Simulation summary

The (10-10) surface of Sc3RuGa2Al3 in P-62m (17.2 Å film) was studied in HSE06, where its density of electronic states g(E) within roughly 0.2 eV on either side of the Fermi level equals 0.440 states/eV per atom. Within r²SCAN, arsenic substituting for germanium (As(Ge)) in Pd7AlGe2 in #139 (1 out of 6) is found to have a substitutional energy of 0.2 eV. Within GGA-PBEsol, calcium substituting for magnesium (Ca(Mg)) (site 1 of 2) in Mg2MoInO6 in #146 (1 out of 8) is found to have a total spin moment ms of the cell of 4 Bohr magnetons and a largest local magnetic moment (spin contribution) of 0.558 Bohr magnetons. Within HSE06, a (001) slab of Ba3Si2As4 in #15 (6.5 Å slab) is found to have a calculated lowest direct bandgap of 1.367 eV. A (100) slab of Ba6CaMg in #139 (6.4 Å slab) was studied in HSE06, where its calculated electronic band gap equals 0.0 eV. Within HSE06, SiSn in I213 (remark: doubtful: it includes the strain energy of another functional's geometry) is found to have an E_form of 0.4 eV atom⁻¹. Co3Ni in #194 was studied in HSE06 (remark: doubtful: the cells may be in different spin or electronic states, so their differences needn't come from the stated change), where its density of electronic states g(E) within roughly 0.4 eV on either side of the Fermi level equals 0.401 states/eV per atom, its spin polarization near the Fermi level equals -54.71 % and its largest local magnetic moment (spin contribution) equals 2.069 Bohr magnetons. Neutral antisite carbon on the nitrogen sublattice (C(N)) in CsNiC2N2Br in #139 (28-site supercell) was studied in BEEF-vdW, where its total spin moment ms of the cell equals 3.001 Bohr magnetons and its largest local magnetic moment (spin contribution) equals 1.479 Bohr magnetons. Within LDA, the (001) surface of Ir2Pt in Cmcm (9.6 Å film) is found to have a work function of 6.0 eV. Within PET-OMat-S (machine-learned potential), In2Ga6AsPBi6 in #44 is found to have a G_VRH of 19.33 GPa, a VRH Young's modulus of 49.44 GPa, a max. Γ phonon freq. (computed cell) of 273.5 cm-1, a mixing energy relative to InGa3AsBi3 and InGa3PBi3 in the Amm2 structure of 0.109 meV/atom, a ν (Hill average) of 0.279 and a longitudinal wave speed cL in a polycrystal of 3.120 km/s. A (010) slab of Zr3Zn4In2 in #12 (6.6 Å slab) was studied in GGA-PBEsol, where its density of electronic states g(E) within roughly 0.2 eV on either side of the Fermi level equals 1.000 states/eV per atom. Within HSE06+BSE, a freestanding sheet of PbCdI4 in #12 (1-layer-thick film) is found to have a binding energy Eb of the lowest-energy direct exciton of 1.029 eV and an excitation energy of the lowest-lying bright excitonic state of 2.727 eV. The (001) surface of Mg3Pd3Ga2 in Cmcm (19.6 Å film) was studied in r²SCAN, where its avg. NN distance rNN equals 2.578 angstrom, its slab thickness between the outermost nuclei equals 17.87 angstrom and its smallest interatomic separation equals 2.490 angstrom. A (001) slab of Pt2Ni in #139 (16.5 Å slab) was studied in MEAM (force field), where its surface energy per unit area equals 2.0 J/m². Neutral antisite tin on the sulfur sublattice (Sn(S)) (next to 2 Sn and 1 V) in VSn3S8 in #166 (24-atom supercell, referenced to the pure elements) was studied in r²SCAN (remark: doubtful: the reference from which the result counts may be unsound), where its E_f equals -0.1 eV. Cs2CeCl6 in #225 was studied in LDA, where its calculated electronic band gap equals 1.8 eV. Rh2PdSn in #139 was studied in PET-OMAD-S (machine-learned potential), where its K0 equals 198 GPa. Within LDA, a (110) slab of Ta3Ni2 in #139 (4.5 Å slab) is found to have a density of electronic states g(E) within roughly 0.2 eV on either side of the Fermi level of 1.232 states/eV per atom. Within r²SCAN, LiLa2SbO6 in #14 is found to have a lattice parameter along the a axis of 5.625 angstrom, a lattice constant b of 5.734 angstrom and a length of lattice vector c of 9.744 angstrom. In the lab, it shows a = 5.623, b = 5.72 Å (neutron powder diffraction, on the paper's own axes). Within r²SCAN+D3(BJ)-ATM+SOC, iodine substituting for tellurium (I(Te)) in Sc4As3Te in #65 (1 out of 4) is found to have a density of electronic states g(E) within roughly 0.4 eV on either side of the Fermi level of 0.331 states/eV per atom. Within MS-PBEl, silicon substituting for indium (Si(In)) in V4InAlC2 in #187 (1 out of 4) is found to have a density of electronic states g(E) within roughly 0.4 eV on either side of the Fermi level of 0.594 states/eV per atom. A (010) slab of VNbO4 in #15 (10.0 Å slab) was studied in HSE12, where its calculated electronic band gap equals 3.1 eV. Within r²SCAN+D3(BJ)-ATM, a neutral nitrogen-site vacancy (v(N)) (site 2 of 4) in Ti3V2CN4 in #107 (50-atom supercell, referenced to the pure elements) is found to have an E_f of 2.8 eV. Within HSE06, the (311) surface of CaTl3 in Pm-3m (8.6 Å film) (remark: doubtful) is found to have a density of electronic states g(E) within roughly 0.2 eV on either side of the Fermi level of 0.419 states/eV per atom. The (111) surface of Y6In2C in Fm-3m (11.2 Å film) was studied in r²SCAN, where its surface energy per unit area equals 1.0 J/m². Within LDA, neutral antisite arsenic on the indium sublattice (As(In)) (site 4 of 7) in In7P4As3 in #8 (42-site supercell) is found to have a calculated largest Eg near the Fermi energy of 0.292 eV and a calculated HOMO-LUMO energy gap ΔEHL of 0.292 eV. Within GGA-PBEsol, a (010) slab of NbFeGe in #62 (9.5 Å slab) is found to have a work function of 4.6 eV. Ag2CuSbSe4 in #121 was studied in r²SCAN, where its lattice parameter along the a axis equals 5.755 angstrom and its length of lattice vector c equals 12.45 angstrom. Within GAM, magnesium substituting for titanium (Mg(Ti)) in TiMn2Ge in #225 (1 out of 8) (remark: doubtful: it includes the strain energy of another functional's geometry) is found to have a substitutional energy of 0.9 eV. Within PET-MAD-S 1.6 (machine-learned potential), a (110) slab of Zr5Zn in #123 (6.7 Å slab) is found to have a surface energy per unit area of 1.7 J/m². Be2SnGeP4 in #82 was studied in GGA-PBEsol, where its elastic stiffness coefficient c33 equals 140.7 GPa, its elastic stiffness coefficient c44 equals 69.01 GPa, its ν (Hill average) equals 0.224, its longitudinal wave speed cL in a polycrystal equals 6.521 km/s, its shear sound speed (polycrystalline) equals 3.890 km/s and its Debye temperature (elastic) equals 485.0 K. Within r²SCAN, a (11-20) slab of MgCdHg2Te4 in #160 (9.2 Å slab) is found to have an ionization potential (IP) of 5.4 eV.